Calculated properties

When ordered Mg0.25Zn0.75GeO3 in C2 is calculated with LDA, the conduction-band effective mass is 0.29 m_0.
When a (110)-oriented surface of BeFeCoSi in F-43m (9.4 Å film) is calculated with PBE (remark: doubtful), the electronic density of states near the Fermi level (within about 0.2 eV) is 0.718 states/eV per atom.
We ran PBE on ordered InP0.5Sb0.5 in R3m and found that its electronic density of states near the Fermi level (within about 0.4 eV) is 0.057 states/eV per atom.
When Mn substituting for Fe in FeNiB2 in Pmn21 (12.5% Mn) is calculated with PBE, the unit-cell edge length a is 2.981 angstrom, the lattice parameter b is 5.380 angstrom, the unit-cell parameter c is 3.971 angstrom, the average distance from the dopant site to its 7 nearest neighbors is 2.126 angstrom and the relative change in volume per atom is 0.710 %.
We ran PBE+D3(BJ) on a (001)-oriented surface of body-centered tetragonal In (8.6 Å film) (remark: doubtful) and found that its electronic density of states near the Fermi level (within about 0.2 eV) is 0.577 states/eV per atom.
When a substitutional Ru impurity at the Mo site (Ru_Mo) (site 1 of 2) in MoN in P63/mmc (1 in 16) is calculated with r²SCAN, the electronic density of states near the Fermi level (within about 0.4 eV) is 0.422 states/eV per atom.
When a sheet of In3Se2S in Cm (1 layer) is calculated with PBE+D3 (remark: doubtful), the electron affinity (EA) is 4.32 eV.
When MoTi3S8 in Cmmm is calculated with PBE, the V/N is 19.5 A^3/atom.
We ran LDA on a (110)-oriented surface of ordered Zr0.5Ti0.5Si in Pmn21 (9.7 Å film) and found that its specific surface energy is 2.28 J/m^2.
We ran rev-vdW-DF2 on ordered GeS0.5Se0.5 in Pmn21 and found that its K_0 is 30 GPa.
We ran r2SCAN+rVV10 on a sheet of LiBiCl4 in C2/m (1 layer) and found that its IP is 7.76 eV.
When a (111)-oriented surface of fluorite-type Al2Cu in Fm-3m (9.9 Å film) is calculated with PBEsol, the workfunction is 4.22 eV.
When a substitutional Ga impurity at the Si site (Ga_Si) in ordered TiSi0.5Ge0.5 in Pmmm (25% Ga) is calculated with BLYP, the electronic density of states near the Fermi level (within about 0.4 eV) is 0.600 states/eV per atom.
When cubic Laves phase SrPd2 in Fd-3m is calculated with AM05 (remark: doubtful: it includes the strain energy of another functional's geometry), the enthalpy of formation is -0.57 eV/atom.
When Zn2SiGeAs4 in I-4 is calculated with PET-OMAD-S+D3(BJ) (machine-learned potential), the VRH shear modulus G is 40.66 GPa, the modulus of elasticity (Hill average) is 103.1 GPa, the Γ-point frequency of the computational cell's topmost phonon branch is 392.1 cm^-1, the E_mix (ref. ZnGeAs2 and ZnSiAs2, both I-42d) is 0.442 meV/atom, the ν (Hill average) is 0.268 and the longitudinal sound velocity v_l (polycrystalline) is 4.968 km s⁻¹.
We ran PBE on a (010)-oriented surface of ordered In0.8Ga0.2Sb in Cm (9.3 Å film) and found that its IP is 4.57 eV.
As measured, InN (P63mc) has a volume of 15.39 Å³/atom (diffraction). When cubic InN is calculated with PBE, the V/N is 16.3 A^3/atom.
We ran optB86b-vdW on a (010)-oriented surface of PdNiGe2 in Pmn21 (16.7 Å film) (remark: doubtful: it includes the strain energy of another functional's geometry) and found that its specific surface energy is 1.70 J/m^2.
When Sn2GeSeTe2 in P3m1 is calculated with PBE, the elastic tensor component C13 is 20.02 GPa, the elastic tensor component C33 is 35.34 GPa, the elastic tensor component C44 is 19.30 GPa and the ν (Hill average) is 0.252.
In experiments on Sn (I41/amd), the mean surface energy is 0.673 J/m² (at melting point, in vacuum, zero creep). When a (001)-oriented surface of Sn in Cmce (12.9 Å film) is calculated with r²SCAN (remark: doubtful: it includes the strain energy of another functional's geometry), the specific surface energy is 0.31 J/m^2.
When alpha-GaF3 is calculated with PBE, the static dielectric constant ε_0 is 6.7.
We ran revTPSS on a film with its surfaces parallel to the (110) planes of AlAs (about 14 Å thick, with N for the outermost As) and found that its electron affinity (EA) is 4.58 eV.
When a (010)-oriented surface of ordered Mg0.5Zn0.5O in Pmc21 (5.7 Å film) is calculated with PBE, the average nearest-neighbor distance ⟨d_NN⟩ is 1.895 angstrom, the height difference between the highest and lowest nuclei in the film is 3.699 angstrom and the minimum interatomic distance is 1.863 angstrom.
When KLuF4 in R-3m is calculated with MACE-MPA-0 (machine-learned potential), the V/N is 15.8 A^3/atom.
When a (11-20)-oriented surface of ordered Sn0.5Ge0.5S0.5Te0.5 in R3m (4.2 Å film) is calculated with HSE06, the calculated lowest direct bandgap is 1.841 eV.
When a (11-20)-oriented surface of AlB2 in P6/mmm (12.0 Å film) is calculated with PET-OMAD-S (machine-learned potential), the specific surface energy is 2.12 J/m^2.
We ran HSEsol on the (11-20) surface of GaAlAsSb in P3m1 (8.5 Å film) and found that its calculated VBM–CBM gap is 1.73 eV.
We ran PBEsol on Ti5V3Si8 in Cmmm and found that its electronic density of states near the Fermi level (within about 0.4 eV) is 0.670 states/eV per atom.
When a (110)-oriented surface of B1 LaSb (9.1 Å film) is calculated with PBEsol, the specific surface energy is 1.03 J/m^2.
When a neutral Al-on-Ga antisite in a sheet of GaAlTe2 (under -0.8% of biaxial strain in its plane, 36-atom cell, from the pure elements) is calculated with PET-OMat-S (machine-learned potential), the formation enthalpy is 0.00 eV.
When AuCrS2 in R-3m is calculated with PBEsol, the largest local spin magnetic moment μ_spin is 2.560 μ_B.
When a (101)-oriented surface of Ni2B in I4/mcm (8.1 Å film) is calculated with PBE, the electronic density of states near the Fermi level (within about 0.2 eV) is 0.639 states/eV per atom.